Computed values

Calculations on TlInTe3 (space group R3m, no. 160) with PBE+D3(BJ) yield a cell volume per atom of 30.2 A^3/atom.

Calculations on TiMoCoAl5 (space group P4/mmm, no. 123) (+1% [100] uniaxial strain) with LDA yield a cell volume per atom of 14.0 A^3/atom.

With r²SCAN, we obtain for KCoF3 (space group P4/mmm, no. 123) (external pressure of 3 GPa) a cell volume per atom of 12.7 A^3/atom. Measurements on KCoF3 (Pm-3m) at ambient pressure find a volume of 13.49 Å³/atom (diffraction).

Calculations on HgCd2Zn2S5 (space group R3m, no. 160) ((0001) biaxial strain, ε = +1%) with PBE yield a cell volume per atom of 24.1 A^3/atom.

With PBE, we obtain for Cd2STe (space group R3m, no. 160) a cell volume per atom of 31.4 A^3/atom.

Calculations on MgZnO2 (space group R3m, no. 160) ((10-10) biaxial strain, ε = -1.5%) with rigid-ion Morse (force field) yield a cell volume per atom of 11.7 A^3/atom.

Calculations on Pb3Al (space group P-6m2, no. 187) with SevenNet-l3i5 (machine-learned potential) yield a cell volume per atom of 29.1 A^3/atom.

Calculations on cubic TiS2 (space group Fd-3m, no. 227) (external pressure of 4 GPa) with PBE yield a cell volume per atom of 18.4 A^3/atom. Measurements on TiS2 (C2/m) at ambient pressure find a volume of 39.12 Å³/atom (diffraction).

Calculations on NiHgF3 (space group Pm-3m, no. 221) with AM05+U yield a cell volume per atom of 12.8 A^3/atom.

With LAK, we obtain for WCu (space group P4/nmm) (+1.6% biaxial strain in the (100) plane) a cell volume per atom of 14.7 A^3/atom.

Calculations on SiO2 (space group I-4m2, no. 119) ((100) biaxial strain, ε = +0.75%) with non-SCC DFTB (tight binding) yield a cell volume per atom of 20.1 A^3/atom. Measurements on unstrained SiO2 (P3221) find a volume of 12.55 Å³/atom (diffraction).

With r2SCAN+D3(BJ), we obtain for vacancy-ordered double perovskite Cs2SnCl6 (+2.4% [001] uniaxial strain) a cell volume per atom of 30.8 A^3/atom. As measured, unstrained Cs2SnCl6 (Fm-3m) has a volume of 30.77 Å³/atom (diffraction).

With PBEsol, we obtain for In5GaSbAs5 (space group P3m1, no. 156) a cell volume per atom of 28.3 A^3/atom.

With PBE+D3, we obtain for CaPb2Sb2 (space group I4/mmm, no. 139) (external pressure of 4 GPa) a cell volume per atom of 30.1 A^3/atom.

Calculations on In3GaSe4 (space group I422, no. 97) ((110) biaxial strain, ε = +2.4%) with PBE yield a cell volume per atom of 29.0 A^3/atom.

With rigid-ion Morse (force field), we obtain for SrTiO3 (space group R3m, no. 160) ((11-20) biaxial strain, ε = +0.75%) (remark: doubtful) a cell volume per atom of 12.2 A^3/atom. In the lab, unstrained SrTiO3 (Pm-3m) shows a volume of 11.91 Å³/atom (diffraction).